With PBEsol, we obtain for zinc-blende CdS (F-43m) (+3% biaxial strain in the (001) plane, other dimensions held) a calculated smallest direct gap of 0.724 eV. In experiments on unstrained CdS (F-43m), the band gap is 2.5 eV.
With r2SCAN, we obtain for ZnY2O4 (#160) a calculated smallest direct gap of 2.745 eV.
With HSE06@PBE, we obtain for wurtzite magnesium telluride (#186) (-4.5% biaxial strain parallel to (0001), zero out-of-plane strain) a calculated smallest direct gap of 3.566 eV. Experimentally, unstrained MgTe (β, wurtzite, P63mc) has a band gap of 3.49 eV (direct).
With GW (G0W0@LDA), we obtain for rock-salt lithium chloride (#225) (-2% strain applied along the [111] axis) a calculated smallest direct gap of 8.927 eV. Experiment gives unstrained LiCl (rock-salt, Fm-3m) a band gap of 9.5 eV (approximate).
With revPBE, we obtain for InScY2N4 (#139) (+2% biaxial strain parallel to (110), zero out-of-plane strain) a calculated smallest direct gap of 0.207 eV.
With PBEsol, we obtain for Hf2SeSF4 (#123) (sheared by +5.4% between the [001] and [110] axes) a calculated smallest direct gap of 1.089 eV.
Calculations on PbSc2S4 (#62) with PBE yield a calculated smallest direct gap of 1.753 eV.
Calculations on lithium arsenide (#191) with HSE06@PBE yield a calculated smallest direct gap of 1.787 eV.